Calculated properties

Be(HCO3)(OH) (P21, monoclinic)
functional: HSE06
calculated E_gap: 8.0 eV

Li2BeC (Cmcm, orthorhombic)
functional: r²SCAN
magnetization M: 0.0 Bohr magnetons per atom

NaSm(CO3)2 (Pmc21, orthorhombic)
functional: PBE0
remark: 4f levels left out
calculated minimum direct band gap: 7.53 eV

L10-ordered FeAu
functional: r²SCAN
magnetization M: 1.6 Bohr magnetons per atom

K5V12O6F17 (P4/mmm)
functional: r2SCAN+U
theoretical density: 3.90 g/cm³

EuMn2As2 (P-3m1)
functional: r²SCAN
modulus of elasticity in shear: 41 GPa
Young's modulus of elasticity: 99 GPa

CoSn(BO3)2 (R-3), double counting: following, kelvin: 600
functional: PBEsol+DMFT at 600 K with no U on the anions, paramagnetic
PM-state E_gap (DMFT): 2.6 eV
maximum persistent local magnetic moment along one axis in the paramagnetic state (DMFT): 2.9 Bohr magnetons
maximum DMFT instantaneous local moment √⟨m_z²⟩: 2.88 Bohr magnetons

AgAuS (Fddd)
functional: HSE06
calculated minimum direct band gap: 1.68 eV
calculated fundamental gap including spin–orbit effects: 0.72 eV

Mn4Ni3Cu3Si2 (P-6m2)
functional: r²SCAN
E_form: -0.3 eV per atom

KCuS (P4/nmm, tetragonal)
functional: r²SCAN
theoretical density: 3.67 g/cm³
cohesive energy per atom: 3.31 eV per atom

BF3 (P63/m, hexagonal)
functional: r2SCAN+D4
mean atomic volume: 12 Å^3/atom
experimental value: BF3 (P-1): volume 14.54 Å³/atom (diffraction)

RbMnZrF7 (Cmcm, orthorhombic)
functional: r²SCAN
theoretical density: 4.01 g/cm³
energy relative to competing phases: -6 meV atom⁻¹
cohesive energy per atom: 5.14 eV per atom

Ti5Ga3 (I4/mcm, tetragonal), compare: elements
functional: GGA-PBE
volume per atom (PBE): 16.39 Å^3/atom
ΔE_f (PBE): -0.426 eV per atom
largest local magnetic moment in PBE: 0.44 Bohr magnetons
experimental value: Ti5Ga3 (P63/mcm): volume 16.55 Å³/atom (diffraction)

Ir4PtB2 (P-3m1, trigonal)
functional: r²SCAN
theoretical density: 18.97 g/cm³
cohesive energy per atom: 6.78 eV per atom
total DOS at the Fermi energy: 0.706 per eV per atom

LiYHfO4 (I-4m2, tetragonal)
functional: HSE06
magnetization M: 0.0 Bohr magnetons per atom

LaMgZn2 (Cmcm)
functional: r²SCAN
magnetization M: 0.1 Bohr magnetons per atom